DFT results

CuAu-ordered AlGaN$_{2}$
functional: GW (G0W0@PBE)
computed band-gap energy: 4.1 eV

magnesium carbodiimide (R-3m, rhombohedral), +2.4% (0001) biaxial strain, out-of-plane dimension fixed
functional: HSE06@PBE
computed band-gap energy: 5.2 eV

MoSi2-type PdTi$_{2}$ (I4/mmm, tetragonal), +1.5% (001) biaxial strain, out-of-plane dimension fixed
functional: LDA (VWN)
computed band-gap energy: 0.0 eV

PtO2 (P42/mnm), on the lattice of SnO2
functional: GGA-PBE
computed band-gap energy: 0.0 eV
measured: PtO2 (P-3m1): band gap 1.8 eV (nanostructure, quoted from Jin et al.)

wurtzite boron monophosphide (P6$_{3}$mc, hexagonal), at a pressure of 8 GPa
functional: HSE06@PBE
computed band-gap energy: 1.5 eV
measured: BP (adamantine, F-43m) at ambient pressure: band gap 2.0 eV (300 K)

niobium(IV) carbide (P-6m2, hexagonal), fixed WC cell
functional: GGA-PBEsol
computed band-gap energy: 0.0 eV
measured: unstrained NbC (NaCl type, Fm-3m): band gap 0 eV (a metal, no gap)

cadmium(II) sulfide (P6$_{3}$/mmc, hexagonal)
functional: r2SCANh
computed band-gap energy: 2.0 eV
measured: CdS (P63mc): band gap 2.42 eV (bulk)

Zn$_{2}$MgSSe$_{2}$ (I-4m2, tetragonal)
functional: HSE06@PBE
computed band-gap energy: 3.0 eV

Al$_{2}$InBN$_{4}$ (P-42m, tetragonal), -1% strain applied along the [001] axis
functional: PBE0@PBE
computed band-gap energy: 3.9 eV

alpha-lithium gallium oxide (R-3m, rhombohedral)
functional: GW (G0W0@PBE)
computed band-gap energy: 6.1 eV
measured: LiGaO2 (Pna21): band gap 5.6 eV (powder, optical band gap)

mercury gallium telluride (I-4, tetragonal), fixed HgIn$_{2}$Te$_{4}$ cell
functional: HSE06@PBE
computed band-gap energy: 1.2 eV

zinc-blende aluminium phosphide (F-43m, cubic), biaxially strained by +1% in the (001) plane
functional: GGA-PBE
computed band-gap energy: 1.5 eV
measured: unstrained AlP (F-43m): band gap 2.45 eV (300 K, indirect absorption edge)